When monoclinic TaVTe4 (space group P2/m) is calculated with PET-OMat-S (machine-learned potential) (remark: doubtful: it relaxed to a cell whose proportions differ from the given one's by over 8%; without LO-TO splitting), the highest-frequency Γ mode without LO–TO splitting is 262 cm^-1.
We ran PBE+D3(BJ) on hexagonal Al4B4N4As3P (space group P-6m2) (+4.5% biaxial strain in the (0001) plane, other dimensions held) (remark: without LO-TO splitting) and found that its highest-frequency Γ mode without LO–TO splitting is 842 cm^-1.
When hexagonal TiS (space group P-6m2) is calculated with GFN1-xTB (tight binding) (remark: without LO-TO splitting), the highest-frequency Γ mode without LO–TO splitting is 290 cm^-1.
When wurtzite GaP (space group P63mc) is calculated with PBEsol (remark: without LO-TO splitting), the highest-frequency Γ mode without LO–TO splitting is 366 cm^-1. In experiments on GaP (F-43m), the highest zone-centre phonon is 364.2 cm⁻¹ (far-infrared ellipsometry).
When cubic Ni2OsSi (space group Fm-3m) (on the lattice of MnNi2Si) is calculated with PBEsol (remark: without LO-TO splitting), the highest-frequency Γ mode without LO–TO splitting is 266 cm^-1.
When CoSi (space group Pmmn) is calculated with PBE (remark: without LO-TO splitting), the highest-frequency Γ mode without LO–TO splitting is 385 cm^-1. As measured, CoSi (P213) has a highest zone-centre phonon of 420 cm⁻¹ (single crystal, infrared reflectivity).
When Ag3SCl (space group R3) is calculated with PBEsol (remark: without LO-TO splitting), the highest-frequency Γ mode without LO–TO splitting is 278 cm^-1.
We ran PBE on Sr2NBr (space group R-3m) (on the lattice of Sr2NCl) (remark: without LO-TO splitting) and found that its highest-frequency Γ mode without LO–TO splitting is 374 cm^-1.
We ran PET-OMat-S+D3(BJ) (machine-learned potential) on wurtzite CdSe (space group P63mc) (-1% uniaxial strain along [0001]) (remark: without LO-TO splitting) and found that its highest-frequency Γ mode without LO–TO splitting is 188 cm^-1.
When LiNbF3 (space group P63/mmc) is calculated with PET-OMat-S (machine-learned potential) (remark: without LO-TO splitting), the highest-frequency Γ mode without LO–TO splitting is 578 cm^-1.
We ran LDA on wurtzite Si0.5Ge0.5 (space group P63mc) (remark: without LO-TO splitting) and found that its highest-frequency Γ mode without LO–TO splitting is 413 cm^-1. When Si0.5Ge0.5 (diamond-type random alloy, Fd-3m) is measured, the highest zone-centre phonon is 490 cm⁻¹ (film, 300 K, Raman scattering).
We ran LDA on orthorhombic ordered Cd0.8Hg0.2Te (space group Imm2) (remark: without LO-TO splitting) and found that its highest-frequency Γ mode without LO–TO splitting is 170 cm^-1.
When hcp Cu is calculated with EAM (force field) (remark: without LO-TO splitting), the highest-frequency Γ mode without LO–TO splitting is 263 cm^-1.
When La2O2Te (space group I4/mmm) is calculated with SevenNet-l3i5+D3(BJ) (machine-learned potential) (remark: without LO-TO splitting), the highest-frequency Γ mode without LO–TO splitting is 412 cm^-1.
We ran r2SCAN on AlB2-type HfB2 (space group P6/mmm) (+1.6% uniaxial strain along [0001], other dimensions held) (remark: without LO-TO splitting) and found that its highest-frequency Γ mode without LO–TO splitting is 824 cm^-1.
We ran SevenNet-0 (machine-learned potential) on pyrochlore Zr2Lu2O7 (space group Fd-3m) (remark: without LO-TO splitting) and found that its highest-frequency Γ mode without LO–TO splitting is 767 cm^-1.
When trigonal ordered Cd0.5Zn0.5S0.5Se0.5 (space group P3m1) is calculated with Stillinger-Weber (force field) (remark: without LO-TO splitting), the highest-frequency Γ mode without LO–TO splitting is 425 cm^-1.
When cubic TiSrO3 (space group Pm-3m) (+1.5% biaxial strain in the (001) plane) is calculated with PET-OMat-S (machine-learned potential) (remark: without LO-TO splitting), the highest-frequency Γ mode without LO–TO splitting is 508 cm^-1. Experimentally, unstrained TiSrO3 (cubic perovskite, Pm-3m) has a highest zone-centre phonon of 544 cm⁻¹ (single crystal, 300 K, infrared ellipsometry).
When monoclinic ordered Ge0.25Si0.75 (space group P2/m) is calculated with LDA (remark: without LO-TO splitting), the highest-frequency Γ mode without LO–TO splitting is 497 cm^-1. When Ge0.25Si0.75 (diamond-type random alloy, Fd-3m) is measured, the highest zone-centre phonon is 502 cm⁻¹ (film, 300 K, Raman scattering).
When trigonal GeSi2 (space group P-3m1) (+3.6% biaxial strain in the (0001) plane) is calculated with GFN1-xTB (tight binding) (remark: without LO-TO splitting), the highest-frequency Γ mode without LO–TO splitting is 406 cm^-1.
We ran PBEsol on rhombohedral AlCuO2 (space group R3m) (remark: without LO-TO splitting) and found that its highest-frequency Γ mode without LO–TO splitting is 754 cm^-1. When AlCuO2 (rhombohedral delafossite, R-3m) is measured, the highest zone-centre phonon is 767.2 cm⁻¹ (Raman spectroscopy).
We ran PBEsol on cubic PtCo (space group Pm-3m) (remark: without LO-TO splitting) and found that its highest-frequency Γ mode without LO–TO splitting is 208 cm^-1.
We ran MACE-MPA-0 (machine-learned potential) on B2 OsSi (+1.5% shear strain between [110] and [001]) (remark: without LO-TO splitting) and found that its highest-frequency Γ mode without LO–TO splitting is 217 cm^-1.
We ran MACE-MPA-0 (machine-learned potential) on Mg2CdZnO4 (space group Pm) (remark: without LO-TO splitting) and found that its highest-frequency Γ mode without LO–TO splitting is 525 cm^-1.